| Crystal | Symmetry | Case | Method | Remark | Result | measured |
|---|---|---|---|---|---|---|
| hexagonal TiMoTe₄ | P6̄m2, hexagonal | - | rVV10 | - | DOS within ~0.2 eV of EF 0.314 states/eV per atom | - |
| pyrite-type magnesium ditelluride | Pa3̄, cubic | ε_biax = +3% in the (111) plane | GGA-PBEsol | - | minimum optical phonon frequency ω_min at the Γ point (imaginary modes negative) 51.92 cm^-1 | - |
| orthorhombic chromic anhydride (CrO₃) | Ama2, orthorhombic | uniaxial [001] strain of -1.5% | PBE+D3(BJ) | - | total (electronic + ionic) dielectric constant 6.6 | - |
| Pb2HfSnO6 | I4mm | - | GGA-PBE | - | electron effective mass 0.32 m₀ | - |
| InAl3N4 | Cm | - | PBE0@PBE | - | computed band gap 3.97 eV | - |
| SnAg2In | Fm-3m | at 12 GPa | r2SCAN meta-GGA | - | computed band gap 0.00 eV | - |
| BaLuAl4Ge4 | P2/m | - | SevenNet-0 (machine-learned potential) | - | enthalpy of formation -0.36 eV per atom | - |
| WMoSe₃Te | - | 2D form, uniaxial ΔL/L0 = -0.75% along the in-plane direction orthogonal to a shortest lattice vector | HSE06@PBE | - | computed band gap 1.82 eV | - |
| Ag | Fm-3m | - | GGA-PBEsol | - | average band velocity magnitude at EF 14.16 10⁵ m/s; orientationally averaged unscreened plasma frequency 9.207 eV; orientation-averaged ρλ product 8.333 10⁻¹⁶ Ω m² | plasma energy 9.2 eV (Drude plasma energy) |
| Sr2TiSnO6 | I4/m | -1.6% uniaxial strain along [001] | GGA-PBEsol | - | cell volume per atom 12.4 Å³ per atom | - |
| cubic ScPdSb | F4̄3m, cubic | with the lattice vectors of ScNiSb | HSEsol | - | computed band gap 0.57 eV | unstrained ScPdSb (F-43m): band gap 0.23 eV |
| tetragonal ScInN₂ | P4/mmm, tetragonal | uniaxial [110] strain of -0.5% | GGA-PBEsol | without LO-TO splitting | highest-frequency Γ mode without LO–TO splitting 505 cm^-1 | - |
| monoclinic SnSiO₄ | Pc, monoclinic | ε_biax = +3% in the (001) plane | r2SCAN meta-GGA | - | computed band gap 3.80 eV | - |
| In2GaAlO6 | P-6m2 | +2% biaxial strain in the (0001) plane, other dimensions held | GGA-PBE | - | computed band gap 1.35 eV | - |
| orthorhombic WTa₃N₂ | Imm2, orthorhombic | - | GGA-PBE | - | DOS within ~0.2 eV of EF 0.404 states/eV per atom | - |
| orthorhombic InGaTeSe | Ima2, orthorhombic | - | GGA-PBEsol | - | enthalpy of formation -0.36 eV per atom | - |